AlGa3P4 (space group P-43m) by GGA-PBEsol => mean phonon thermal conductivity κph at a temperature of 300 K 54.83 W/m·K, κl,avg (300 K, no isotope scattering) 56.85 W/m·K
rhombohedral perovskite lanthanum aluminate by PET-MAD-S 1.6 (machine-learned potential) => mean phonon thermal conductivity κph at a temperature of 300 K 10.64 W/m·K, lattice thermal conductivity perpendicular to the c axis at room temperature 10.15 W/m·K, κL,c(300 K) 11.62 W/m·K, κl,avg (300 K, no isotope scattering) 10.65 W/m·K [expt.: thermal conductivity = 9 W/(m K) (295 K), thermal conductivity = 11.5 W/(m K) (295 K, dc heated bar)]
InAl₂N₃ (space group I4̄m2) by PET-OMat-S+D3(BJ) (machine-learned potential) => mean phonon thermal conductivity κph at a temperature of 300 K 89.66 W/m·K, lattice thermal conductivity perpendicular to the c axis at room temperature 109.5 W/m·K, κl,avg (300 K, no isotope scattering) 90.25 W/m·K
NaCl-type calcium sulfide, under 3 GPa pressure by PET-OMAD-S (machine-learned potential) => mean phonon thermal conductivity κph at a temperature of 300 K 32.96 W/m·K, κl,avg (300 K, no isotope scattering) 35.04 W/m·K
half-Heusler LiMgAs, under 20 GPa pressure by PET-OMat-S (machine-learned potential) => mean phonon thermal conductivity κph at a temperature of 300 K 47.74 W/m·K, κl,avg (300 K, no isotope scattering) 48.91 W/m·K
α-quartz silica, (0001) plane strained biaxially by +2% by PET-OMat-S (machine-learned potential) => mean phonon thermal conductivity κph at a temperature of 300 K 3.748 W/m·K, lattice thermal conductivity perpendicular to the c axis at room temperature 3.343 W/m·K, κL,c(300 K) 4.558 W/m·K, κl,avg (300 K, no isotope scattering) 3.756 W/m·K [expt.: unstrained SiO2 (low-quartz, P3121): thermal conductivity = 7.6 W/(m K) (298 K, average over crystal directions); unstrained SiO2 (quartz, P3121): thermal conductivity = 12 W/(m K) (along c, 323 K); unstrained SiO2 (α-quartz, P3121): thermal conductivity = 6.5 W/(m K) (single crystal, in the basal plane)]
BaMg₂Sb₂ (space group P3̄m1) by PET-OMat-S (machine-learned potential) => mean phonon thermal conductivity κph at a temperature of 300 K 4.470 W/m·K, lattice thermal conductivity perpendicular to the c axis at room temperature 4.486 W/m·K, κL,c(300 K) 4.437 W/m·K, κl,avg (300 K, no isotope scattering) 4.536 W/m·K
antifluorite lithium selenide, (111) plane strained biaxially by +1% by PET-OMat-S (machine-learned potential) => mean phonon thermal conductivity κph at a temperature of 300 K 7.580 W/m·K, lattice thermal conductivity perpendicular to the c axis at room temperature 7.499 W/m·K, κL,c(300 K) 7.741 W/m·K, κl,avg (300 K, no isotope scattering) 8.045 W/m·K
antifluorite lithium sulfide (space group Fm3̄m), under 3 GPa pressure by PET-OMAD-S (machine-learned potential) => mean phonon thermal conductivity κph at a temperature of 300 K 18.48 W/m·K, κl,avg (300 K, no isotope scattering) 19.41 W/m·K
Al₃PSb₂ (space group I4̄m2) by PET-OMat-S (machine-learned potential) => mean phonon thermal conductivity κph at a temperature of 300 K 22.69 W/m·K, lattice thermal conductivity perpendicular to the c axis at room temperature 25.43 W/m·K, κl,avg (300 K, no isotope scattering) 23.06 W/m·K
rock-salt strontium telluride (space group Fm3̄m), (001) plane strained biaxially by -0.8% by PET-OMat-S (machine-learned potential) => mean phonon thermal conductivity κph at a temperature of 300 K 8.397 W/m·K, lattice thermal conductivity perpendicular to the c axis at room temperature 8.778 W/m·K, κL,c(300 K) 7.634 W/m·K, κl,avg (300 K, no isotope scattering) 8.654 W/m·K
ordered Sr₀.₇₅Ca₀.₂₅S (space group Pm3̄m) by PET-MAD-S 1.6 (machine-learned potential) => mean phonon thermal conductivity κph at a temperature of 300 K 9.296 W/m·K, κl,avg (300 K, no isotope scattering) 9.370 W/m·K